Calculated properties

1. ordered Ba1.5Sr0.5GeO3 [P-3m1], under biaxial strain of -2% in the (10-10) plane: DFT-HSE06 cell length c 6.867 Å, density 5.577 g/cm^3, nearest-neighbor distance averaged over all atoms 2.128 Å, minimum first-shell coordination distance d_min of O 1.839 Å, longest center-to-vertex distance in the O coordination polyhedron 1.845 Å, lattice strain Δd/d0 of the (10-10) planes 2.874 %
2. Ti-Ru-Ni compound TiRu2Ni [P4/mmm]: BEEF-vdW θD^el 452.5 K
3. Fe7Si2O12 [C2/c]: rMS-RPBEl magnetization M 1.43 μB/atom
4. Ca2IrZnC (calcium iridium zinc carbide) [P4/mmm], under 15 GPa: DFT-PBEsol density of electronic states g(E) within roughly 0.2 eV on either side of the Fermi level 0.441 states/eV per atom
5. CdZnCaSO6 [R3]: DFT-HSE06 formation energy -1.45 eV/atom
6. ordered In0.2Ga0.2Al0.6Sb [R3m], R3m site ordering, fraction of unlike pairs = 21%: PET-MAD-S 1.6 (machine-learned potential) formation energy -0.24 eV/atom
7. IrCoRhAl4 [Amm2], +2% biaxial strain in the (001) plane: DFT-HSE06 calculated bandgap 0.00 eV
8. Sc-V compound ScV2 [P6/mmm], under biaxial strain of +2% in the (0001) plane: DFT-r2SCAN length of lattice vector a 4.612 Å, cell length c 2.737 Å, density 4.837 g/cm^3, nearest-neighbor distance averaged over all atoms 2.687 Å, minimum first-shell coordination distance d_min of V 2.663 Å, longest center-to-vertex distance in the V coordination polyhedron 2.994 Å
9. CdHg3S4 [P-43m]: DFT-HSE06 calculated minimum vertical band gap 0.803 eV
10. Sc-Ti-Mn-Co compound Sc4TiMnCo6 [P-3m1]: PET-OMat-S (machine-learned potential) Hill-averaged shear modulus GH 45.89 GPa, VRH-averaged elastic modulus E 122.8 GPa, elastic tensor component C11 204.8 GPa, elastic tensor component C12 76.20 GPa, elastic tensor component C13 90.16 GPa, elastic tensor component C33 216.2 GPa
11. Ce-Pd-In compound Ce2PdIn8 [P4/mmm]: DFT-PBEsol length of lattice vector a 4.653 Å, cell length c 12.02 Å, density 8.326 g/cm^3, nearest-neighbor distance averaged over all atoms 3.021 Å, minimum first-shell coordination distance d_min of In 2.769 Å, longest center-to-vertex distance in the In coordination polyhedron 3.290 Å [lab value: a = 4.695, c = 12.2 Å (tetragonal Ho2CoGa8-type, X-ray powder diffraction)]
12. fluorite-type Al2Pt, +1% uniaxial deformation along [111]: MACE-MPA-0 (machine-learned potential) strain energy per atom 0.644 meV atom⁻¹, uniaxial stress σ (positive in tension) 1.175 GPa
13. Cu6Se [R-3m]: DFT-PBEsol density of electronic states g(E) within roughly 0.2 eV on either side of the Fermi level 0.231 states/eV per atom
14. HgSbAs [P3m1]: MS0 calculated bandgap 0.00 eV
15. ordered Ca0.5Ba0.5InCl3 [R3], at the lattice parameters of CaIn2PbCl6: DFT-r2SCAN me* 0.99 m₀
16. Y5N3O3 [Pmm2]: DFT-r2SCAN (remark: doubtful) directionally averaged hole effective mass (harmonic mean) 1.391 m₀